AgNaSe [P4/nmm], +0.75% biaxial strain in the (001) plane / PBE / V/N 23 Å³ per atom
antimony telluride [R-3m] / PBE+D3(BJ) / ρ 6.612 g cm⁻³ / mean nearest-neighbour distance 3.035 angstrom / unit-cell edge length a 4.274 angstrom / length of lattice vector c 29.82 angstrom / mean distance between the antimony site and the 6 closest atoms 3.079 angstrom [experiment: density 6.29 g/cm³ (solid at its melting point), a = 4.275, c = 30.49 Å (300 K)]
Co<sub>2</sub>PdPtSi<sub>4</sub> [Pm] / PET-OMat-S (machine-learned potential) (remark: without LO-TO splitting) / top zone-centre optical mode 407 cm^-1
MnCr2O4 [I41md] / PBEsol (remark: doubtful) / hole effective mass (harmonic mean over directions) 3.579 m_0
PbSnO3 [P4mm] / r²SCAN / calculated minimum direct energy gap 2.974 eV [experiment: PbSnO3 (Fd-3m): band gap 2.8 eV (powder, UV-vis diffuse reflectance)]
N<sub>2</sub>TaZr [P-6m2] / MACE-MPA-0 (machine-learned potential) / bulk modulus 293 GPa
AlSb [F-43m] / GW (G0W0@PBE) / calculated energy gap 1.7 eV [experiment: band gap 1.58 eV (zincblende, 300 K)]
AlCo<sub>6</sub>Ti [P4/mmm] / PBE / heat of formation -0.2 eV per atom